Within r2SCAN, TiTaNb2 [#216] is found to have a logarithmic derivative of the magnetic moment with respect to volume of 5.50 and a K of 154 GPa.
Within r2SCAN, Mg6AgIn2 [C2/m] is found to have a N(EF) of 0.35 per eV per atom.
C10H14Cl2N2O2Pd [#2] was studied in r2SCAN+rVV10 shifted to the HSE06 gap, where its energy at which direct absorption first reaches 1 per micrometre equals 4.70 eV, its calculated E_onset − Eg equals 0.71 eV, its energy at which direct absorption first reaches 10 per micrometre equals 5.02 eV, its absorption coefficient at 589 nm from direct transitions equals 0.00 per μm and its photovoltaic efficiency limit of a 0.5 μm film from direct optical transitions equals 0.0 %.
Within r2SCAN+rVV10, Cu2AlBr6 [Ibam] is found to have a magnetic moment of 0.11 Bohr magnetons per atom.
Ni2CoSe2 [#72] was studied in r2SCAN, where its magnetic moment equals 0.00 Bohr magnetons per atom.
Within r2SCAN, IrSn4 [P3121] is found to have an Ir 5d orbital occupancy per atom of 8.1, a centre of gravity of the occupied Ir 5d states with respect to the Fermi energy of -3.07 eV, a Sn 5s orbital occupancy per atom of 1.5, a centre of gravity of the occupied Sn 5s states with respect to the Fermi energy of -7.21 eV, a Sn 5p orbital occupancy per atom of 2.5 and a centre of gravity of the occupied Sn 5p states with respect to the Fermi energy of -3.65 eV.
Within r2SCAN+rVV10, Cu3Pt3Te8 [#166] is found to have a N(EF) of 0.53 per eV per atom.
Within r2SCAN+rVV10, Rb3KCu2Sb2 [Pm] is found to have a b-axis electron effective mass of 0.30 m0, an electron effective mass at 6° from [10−1] of 0.69 m0 and an electron effective mass at 2° from [101] of 0.77 m0.
C12H8Cl2CoN4 [#43] was studied in r2SCAN+rVV10, where its magnetic moment equals 0.11 Bohr magnetons per atom.
Within r2SCAN, La2Pt8Ge [#38] is found to have a N(EF) of 0.44 per eV per atom.
CoAl2O4 (cobalt aluminum oxide) [#156] was studied in r2SCAN+U, where its linear pressure coefficient of Eg equals -12.6 meV/GPa, its calculated band-gap deformation potential dE_g/d ln V equals 2.66 eV, its calculated dE_g^dir/d ln V equals 0.76 eV, its logarithmic derivative of the magnetic moment with respect to volume equals 0.05 and its K equals 211 GPa.
CaAlAs [Pnma] was studied in r2SCAN, where its ε2^inter(0.5 eV) equals 19, its ε2^inter(0.75 eV) equals 7.4, its ε2^inter(1 eV) equals 3.9, its ε2^inter(1.25 eV) equals 3.8, its ε2^inter(1.5 eV) equals 4.3 and its ε2^inter(2 eV) equals 10.
Within r2SCAN, Ca2AgFeO3Se [#129] is found to have a me* (∥ ab) of 8.1 m0.
Ca2NiIrN2 [#136] was studied in r2SCAN, where its ε2^inter(0.5 eV) equals 24, its ε2^inter(0.75 eV) equals 13, its ε2^inter(1 eV) equals 19, its ε2^inter(1.25 eV) equals 14, its ε2^inter(1.5 eV) equals 9.6 and its ε2^inter(2 eV) equals 6.1.
RbMn3AlO8 [#8] was studied in r2SCAN+U, where its E_f equals -2.23 eV/atom.
Cs3Pr2TbTe6 [#12] was studied in r2SCAN+rVV10 (remark: 4f levels left out), where its calculated band-gap energy equals 1.51 eV.
Within HSE06, CaFeO3 (calcium ferrate(IV)) [#167] is found to have a calculated band-gap energy of 0.00 eV.
YCu3Ga4 [#123] was studied in r2SCAN, where its reflectance at 450 nm equals 60 %, its reflectance at 550 nm equals 56 %, its reflectance at 633 nm equals 59 % and its reflectance at 650 nm equals 60 %.
Within r2SCAN, Y4RhZn2Al [#166] is found to have an electric field gradient Vzz at Rh of 2.25 ×10²¹ V/m², an electric field gradient asymmetry η at the rhodium nucleus of 0.00, an electric field gradient Vzz at Zn of 0.57 ×10²¹ V/m², an electric field gradient asymmetry η at the zinc nucleus of 0.00, an unsigned quadrupole coupling constant (QCC) of Zn of 1.68 MHz and a maximum zinc nuclear quadrupole resonance (NQR) frequency of 0.504 MHz.
K4Cu3(HAsO4)2(AsO4)2 [#14] was studied in r2SCAN shifted to the HSE06 gap, where its energy at which direct absorption first reaches 1 per micrometre equals 4.20 eV, its calculated E_onset − Eg equals 0.04 eV, its energy at which direct absorption first reaches 10 per micrometre equals 4.21 eV, its absorption coefficient at 589 nm from direct transitions equals 0.00 per μm and its photovoltaic efficiency limit of a 0.5 μm film from direct optical transitions equals 0.0 %.
NaRhF5 [C2/c] was studied in r2SCAN, where its electron density-of-states effective mass equals 23 m0, its conduction-band effective DOS at room temperature equals 2.8e+21 cm⁻³, its separation between the lowest conduction band and the next one of the same spin equals 0.57 eV, its hole effective mass mh* equals 9.3 m0, its hole DOS effective mass equals 19 m0 and its 300 K effective density of valence-band states NV equals 2.1e+21 cm⁻³.
CoPdBr4 [#15] was studied in r2SCAN+U+rVV10, where its electron effective mass parallel to the layers equals 1.2 m0, its electron density-of-states effective mass equals 2.8 m0, its conduction-band effective DOS at room temperature equals 1.1e+20 cm⁻³, its separation between the lowest conduction band and the next one of the same spin equals 0.03 eV, its hole effective mass mh* equals 3.8 m0 and its intralayer hole effective mass equals 2.8 m0.
ZnGeTeO6 [P-31c] was studied in r2SCAN, where its E_f equals -1.43 eV/atom.
Within r2SCAN, L21 Rh2FeSn is found to have a magnetic moment of 0.00 Bohr magnetons per atom. Experimentally, Rh2FeSn (I4/mmm) has a saturation moment per atom of 0.925 μB.